First-principles data

formula, space group, system, experiment, method, result
Zr2Ag, I4/mmm, at 1.5 GPa, "Zr2Ag (MoSi2 type, I4/mmm) at ambient pressure: a = 3.246, c = 12.004 Å", PBEsol, lattice parameter along the a axis 3.185 Å; lattice parameter c 12.00 Å; ρ_calc 7.920 g cm⁻³; mean nearest-neighbour (NN) spacing 2.978 Å; distance from zirconium to the closest atom in its first coordination shell 2.978 Å; largest Zr–ligand distance in the first coordination shell 3.185 Å
Ag, Im-3m, -, Ag (Fm-3m): volume 16.87 Å³/atom (diffraction), SCAN, volume per atom 17 Å^3/atom